Computed values

formula  symmetry  observed  functional  remark  volume [Å³/atom]
Sr3IrN3  No. 176  -  PET-MAD-S 1.6 (machine-learned potential)  -  19.3
LaScTi2O6  No. 146  -  DFT (r2SCAN)  -  12.1
W2AlInO8  C2/c  -  DFT (r2SCAN)  -  11.1
Hf2Ti3Ge4  No. 14  -  PET-OMAD-S (machine-learned potential)  -  16.4
BaSrCa2Au4In4  No. 12  -  DFT-PBEsol  -  25.6
Cd4MgS3Se2  Cm  -  hybrid DFT (HSE06)  -  26.3
TiNi2Si3  No. 139  -  DFT (r2SCAN)  -  13.3
Cs2VF4  I4/mmm  -  DFT-PBEsol  not the ground state  18.6
RbNaO  No. 129  -  DFT-PBEsol  -  17.8
Nb8Fe  No. 69  -  MACE-MPA-0 (machine-learned potential)  -  17.5
Sc3ZnN  No. 63  -  MACE-MPA-0 (machine-learned potential)  -  17.2
ZrTaSi  No. 139  -  DFT (r2SCAN)  -  18.1
Sb4SiSe7S  R3m  -  MS2  -  28.3
Be2SnSiAs4  I-4  -  PBEsol0  -  20.0
HfZr2Ga2  No. 127  -  DFT-PBEsol  -  19.1
BaSrInGaO5  No. 8  -  MACE-MPA-0 (machine-learned potential)  -  15.8
SnPb5SeTe2S3  No. 6  -  hybrid DFT (HSE06)  -  30.9
Cd2Hg2ZnSe3S2  No. 8  -  DFT (r2SCAN)  -  26.4
Al2Si2SO5  No. 8  -  DFT-PBEsol  -  11.8
Pd2AgCu3  No. 123  -  DFT-PBEsol  -  13.3
Na4NpO5  No. 87  volume 13.10 Å³/atom (298 K, diffraction)  HISS  -  12.9
Tl3AsSeS2  No. 8  -  DFT (LDA)  -  25.5
ScAg2Zn  No. 99  -  DFT (r2SCAN)  -  17.7
TaMnNi6  No. 123  -  BEEF-vdW  -  12.1
chalcopyrite CuGaSe2  I-42d  volume 21.76 Å³/atom (293 K, diffraction)  DFT (r2SCAN)  -  21.8
Hf2Pt3Ni3  Pmmm  -  MACE-MPA-0 (machine-learned potential)  -  14.7
Lu3NiAl3Ge2  No. 189  -  DFT-PBEsol  -  17.8
Ta3Ni2  No. 139  -  EAM (force field)  -  15.1
TiNb2Mn3  No. 123  -  DFT-PBEsol  -  13.5
CsPtF6  No. 166  -  DFT (r2SCAN)  -  18.3
MgTl2SiTe2Se2  No. 5  -  AM05  -  29.4
La4AgAuSi4  No. 8  -  WC  -  23.8